First-principles data

Compound & Symmetry & Theory & Remark & Calculated band gap [eV] & expt. \\
\hline
Tb-Hf-Al compound Tb2HfAl9 & P4/mmm, tetragonal & r2SCAN & 4f levels left out & 0.00 & - \\
Sr3ScCrO6 (strontium scandium chromium oxide) & R-3c, rhombohedral & r2SCAN & - & 2.79 & - \\
MgZn2S3 & Cmc21 & r²SCAN+rVV10 & - & 3.24 & - \\
Cs3ScAs2 (cesium scandium arsenide) & Ibam, orthorhombic & HSE06 & - & 1.27 & - \\
Nb-Sn compound Nb2Sn5 & F222, orthorhombic & r²SCAN+rVV10 & - & 0.00 & - \\
Sr2InTaO6 (strontium indium tantalum oxide) & P21/c, monoclinic & DD-r²SCANH with spin-orbit coupling & - & 6.93 & band gap 3.84 eV (powder, diffuse reflectance) \\
BaAg4S3 (barium silver sulfide) & R-3c, rhombohedral & HSE06 & - & 2.09 & - \\
LiSrCuSe2 (lithium strontium copper selenide) & Pnma, orthorhombic & r²SCAN+rVV10 & - & 1.66 & - \\